| Formula | Symmetry | Case | experimental value | Functional | Result |
|---|---|---|---|---|---|
| BaPb3S2Se2 | #166 | - | - | PET-OMAD-S (machine-learned potential) | energy of formation -0.89 eV/atom |
| RuCo4Si10 | #166 | -3% uniaxial strain along [0001] | - | PET-OMat-S (machine-learned potential) | energy relative to the unstrained cell 6.980 meV/atom; uniaxial stress, positive in tension -5.530 GPa |
| Si5C3 | #6 | -1% uniaxial strain along [100] | - | PET-MAD-S 1.6 (machine-learned potential) | energy relative to the unstrained cell 1.293 meV/atom; uniaxial stress, positive in tension -3.139 GPa |
| ZrPtS4 | #10 | -3% biaxial strain in the (100) plane | - | GW (G₀W₀@PBE) | calculated band gap 1.02 eV |
| TiO2(B) | C2/m | -3% uniaxial strain along [010], other dimensions held | TiO2 (TiO2 (B), C2/m): band gap 3.0 eV (n-type) | DFT-r2SCAN | calculated band gap 3.39 eV |
| 2H β-gallium selenide | - | - | smallest direct gap 1.97 eV (powder, diffuse reflectance) | HSE06@PBE | calculated smallest direct gap 1.596 eV |
| MgCr6Al2GaAs3 | #187 | - | - | DFT-PBE | calculated band gap 0.00 eV |
| Ga2AlN3 | #156 | - | - | DFT-PBEsol | hole mass (harmonic mean over directions) 0.600 m_e |